Calculated properties

C4Cr2NbTa (Cmmm, #65)
functional: PET-OMat-S (machine-learned potential)
cell volume per atom: 10.3 A^3/atom

RbMgCuTe2 (I-4m2)
functional: PET-OMAD-S (machine-learned potential)
cell volume per atom: 28.9 A^3/atom

B3N2P (Fmm2), at 2 GPa
functional: rev-vdW-DF2
cell volume per atom: 10.8 A^3/atom

Cd2MgO5Zn2 (I-4m2, #119), biaxially strained by +1.6% in the (001) plane
functional: MACE-MPA-0 (machine-learned potential)
cell volume per atom: 14.2 A^3/atom

BaCa2FGaO4 (I4/mcm, #140), biaxially strained by -3% in the (001) plane
functional: GGA-PBEsol
cell volume per atom: 12.9 A^3/atom

FeMnNi5Pd (Amm2, #38)
functional: GGA-PBEsol
cell volume per atom: 11.3 A^3/atom

Ba2CuSi2O7 (P-421m), at 2 GPa
functional: SevenNet-l3i5 (machine-learned potential)
cell volume per atom: 15.4 A^3/atom
expt.: Ba2CuSi2O7 (P-421m) at ambient pressure: volume = 15.19 Å³/atom (diffraction)

MgCd3O4 (Pmmm), +3% biaxial strain in the (001) plane
functional: r²SCAN
cell volume per atom: 12.8 A^3/atom